{"compound": "NaFeZr2F11", "space_group": "C2/m", "method": "a test of r2SCAN+U's magnetic order (no splitting calculated)", "average altermagnetic spin splitting (HSE06) [eV]": 0.000}
{"compound": "BaMg2P2", "space_group": "P-3m1", "method": "r2SCAN+rVV10", "calculated density [g/cc]": 3.31, "signed distance to the hull of all other phases (positive above) [meV/atom]": -122, "cohesive energy Ec [eV/atom]": 3.72}
{"compound": "LiLaSnTe", "space_group": "P4/nmm", "method": "PBE", "heat of formation [eV/atom]": -1.00}
{"compound": "KNaF2", "space_group": "Fd-3m", "method": "HSE06", "calculated Eg [eV]": 8.32}
{"compound": "Tl2MgSnS4", "space_group": "I-42m", "method": "r2SCAN", "calculated density [g/cc]": 5.50, "signed distance to the hull of all other phases (positive above) [meV/atom]": 19, "cohesive energy Ec [eV/atom]": 3.40}
{"compound": "LaCrGe3", "space_group": "P6_3/mmc", "method": "PBE", "largest atom-resolved magnetic moment [μ_B]": 1.46, "magnetization [T]": 0.15, "Fermi-level spin polarization magnitude [%]": 62, "lowest energy among non-FM spin configurations, referenced to FM [meV per magnetic atom]": 5, "observed": "ordered moment = 1.22 μB (hexagonal BaNiO3-type, for Cr, neutron diffraction), saturation moment per atom = 0.25 μB (hexagonal)"}
{"compound": "AgMgVF6", "space_group": "Imma", "method": "r2SCAN", "magnetization M [μB/atom]": 0.00}
{"compound": "ScW3Re2B4", "space_group": "P4_2/mmc", "method": "r2SCAN", "heat of formation [eV/atom]": -0.41}
{"compound": "OsRhAl2", "space_group": "I4/mmm", "method": "r2SCAN", "shear modulus [GPa]": 136, "modulus of elasticity [GPa]": 341}
{"compound": "CsLiTiS3", "space_group": "Cmcm", "method": "r2SCAN+rVV10", "magnetization M [μB/atom]": 0.00}
{"compound": "K3NbO4", "space_group": "I-43m", "method": "PBE", "calculated density [g/cc]": 2.90, "signed distance to the hull of all other phases (positive above) [meV/atom]": -12, "cohesive energy Ec [eV/atom]": 4.89}
{"compound": "cubic MgO2", "method": "HSE06", "heat of formation [eV/atom]": -1.73, "observed": "formation enthalpy = -148.9 kcal/mol (298 K)"}
{"compound": "CrNbN", "space_group": "P4/nmm", "method": "r2SCAN", "heat of formation [eV/atom]": -0.82}
{"compound": "Ba2LaBiO6", "space_group": "P2_1/c", "method": "r2SCAN", "calculated direct band gap [eV]": 2.74, "observed": "Ba2LaBiO6 (monoclinic double perovskite, C2/m): optical gap = 1.77 eV (powder, diffuse reflectance)"}
{"compound": "B2TeO5", "space_group": "C2", "method": "r2SCAN", "cell volume per atom [A^3/atom]": 12.4}
{"compound": "EuMnB4", "space_group": "Cmmm", "method": "r2SCAN", "remark": "the magnetic order is undecided", "largest atom-resolved magnetic moment [μ_B]": 6.42, "magnetization [T]": 1.33, "Fermi-level spin polarization magnitude [%]": 62, "lowest energy among non-FM spin configurations, referenced to FM [meV per magnetic atom]": -80.3}
{"compound": "L10 FeNi", "space_group": "P4/mmm", "method": "r2SCAN", "calculated density [g/cc]": 8.52, "signed distance to the hull of all other phases (positive above) [meV/atom]": -9, "cohesive energy Ec [eV/atom]": 4.76, "electronic density of states at the Fermi level N(EF) [per eV per atom]": 0.61, "observed": "FeNi (tetrataenite, P4/mmm): density = 8.28 g/cm³"}
{"compound": "ordered Ba0.25Ca0.75", "space_group": "P4/mmm", "method": "r2SCAN", "calculated Eg [eV]": 0.00}
{"compound": "CsBiCl6", "space_group": "R-3", "method": "r2SCAN+rVV10", "cell volume per atom [A^3/atom]": 29.7}
{"compound": "La3PbN", "space_group": "Pm-3m", "method": "PBE", "cell volume per atom [A^3/atom]": 27.1}
{"compound": "SiP2O7", "space_group": "P63/m", "method": "r2SCAN", "calculated density [g/cc]": 2.89, "signed distance to the hull of all other phases (positive above) [meV/atom]": 6, "cohesive energy Ec [eV/atom]": 5.63, "observed": "SiP2O7 (AIII, monoclinic, P21/c): density = 3.046 g/cm³ (single crystal, X-ray density, X-ray diffraction)"}
{"compound": "Li2WO4(IV)", "method": "PBEsol", "cell volume per atom [A^3/atom]": 10.0, "observed": "volume = 10.36 Å³/atom (diffraction)"}
{"compound": "Rh5Be4Ge", "space_group": "C2/m", "method": "r2SCAN", "calculated density [g/cc]": 9.21, "signed distance to the hull of all other phases (positive above) [meV/atom]": 9, "cohesive energy Ec [eV/atom]": 5.29, "electronic density of states at the Fermi level N(EF) [per eV per atom]": 0.26}
{"compound": "Rb2CuVS4", "space_group": "Fddd", "method": "r2SCAN", "heat of formation [eV/atom]": -1.09}